DFT results

Within r2SCAN+rVV10, SSc2Zn (Cmcm) is found to have a magnetization M of 0.00 μB/atom.
GaInO3 (R-3) was studied in DFT (r2SCAN), where its bulk modulus B_0 equals 202 GPa.
Cu (Pm-3m) (nonmagnetic calculation) was studied in DFT (r2SCAN), where its mean atomic volume equals 11.7 Å³ per atom. Experiment gives Cu (Fm-3m) a volume of 11.58 Å³/atom (diffraction).
Within DFT (r2SCAN), Cu4Sn2Sr (I4/mcm) is found to have a rigidity modulus of 36 GPa and a Young's modulus (Y) of 95 GPa.
Within optB86b-vdW, Ba2Zn (I4/mmm) is found to have a magnetization M of 0.00 μB/atom.
ClO3ScSe (Pnma) was studied in hybrid DFT (HSE06), where its theoretical band gap E_g equals 5.47 eV.
Cu3LaNi4O12 (Im-3) was studied in DFT (r2SCAN), where its magnetization M equals 0.20 μB/atom.
Within r2SCANh, Ba8HfO48Pt7Te8 (P312) is found to have a mean atomic volume of 15.4 Å³ per atom.
Mg3NSb (Pm-3m) was studied in DFT (r2SCAN), where its formation energy E_f of the most favorable swap defect between two different elements equals 6.62 eV.
Nb2Co12P7 (P-6) was studied in DFT (r2SCAN), where its maximum magnetic moment on an individual atom equals 1.26 Bohr magnetons, its μ_0M equals 0.49 T, its abs(P(E_F)) equals 4 % and its E(lowest non-FM order) − E(FM) equals 26 meV per magnetic atom.
Within HSE06+D3, SbBr3 (Pnma) is found to have a theoretical smallest valence-to-conduction band separation at the same k-point of 3.92 eV, a theoretical fundamental gap including spin–orbit effects of 3.68 eV, a D_calc of 4.69 g cm⁻³ and a ΔE vs. competing phases of 8 meV per atom. Experimentally, SbBr3 (phase not stated) has a density of 4.35 g/cm³ (298 K).
Within DFT (r2SCAN), a (131)-oriented B3MnTa surface (Cmcm) (nonmagnetic calculation) is found to have a work function of 4.67 eV.
Ag2GeS3 (Cmc2_1) was studied in r2SCAN+rVV10, where its D_calc equals 4.85 g cm⁻³, its ΔE vs. competing phases equals 13 meV per atom and its cohesive energy of the solid equals 3.55 eV per atom. In experiments on it, the density is 4.828 g/cm³ (orthorhombic, calculated from lattice parameters, X-ray).
Within DFT (r2SCAN), CaPb3Te4 (Pm-3m) is found to have a mean atomic volume of 34.4 Å³ per atom.
Within hybrid DFT (HSE06), In2Mg2Te5 (P-3m1) is found to have a theoretical smallest valence-to-conduction band separation at the same k-point of 1.15 eV.
AsTe (Fm-3m) was studied in r2SCAN+rVV10, where its magnetization M equals 0.00 μB/atom.
a (100)-oriented C4CaCr4 surface (I4/m) was studied in DFT (r2SCAN), where its work function equals 2.64 eV.
Within hybrid DFT (HSE06), ordered Mg0.5Cd0.5O (R-3m) is found to have a theoretical smallest valence-to-conduction band separation at the same k-point of 3.44 eV, a theoretical fundamental gap including spin–orbit effects of 2.95 eV, a D_calc of 6.27 g cm⁻³ and a ΔE vs. competing phases of 60 meV per atom.
Within DFT (r2SCAN), a (03-32)-oriented MgO6Ta2 surface (P321) is found to have a surface energy of 1.44 J m-2.
Ta3NbW (C2/m) was studied in DFT (r2SCAN), where its bulk modulus B_0 equals 216 GPa.
Within r2SCAN+rVV10, ordered ZnTe0.75Se0.25 (I-42m) is found to have a bulk modulus B_0 of 56 GPa.
ZnGaPS (R3m) was studied in hybrid DFT (HSE06), where its formation energy equals -0.72 eV per atom.
CaGe(BO3)2 (R-3) was studied in hybrid DFT (HSE06), where its electron Fermi-surface complexity factor calculated with the HSE06 hybrid functional equals 1.2, its smallest principal electron effective mass (HSE06) equals 0.96 m0, its maximum eigenvalue of the electron effective mass tensor at the HSE06 level equals 3.24 m0, its minimum same-k energy spacing from the lowest conduction band to the next near the conduction band minimum in HSE06 equals 2.16 eV, its assured Fermi surface complexity factor for electrons from HSE06 equals 1.2 and its assured electron density-of-states effective mass (HSE06) equals 1.40 m0.
Within hybrid DFT (HSE06), Al5InSr5 (P-6m2) is found to have a theoretical band gap E_g of 0.00 eV.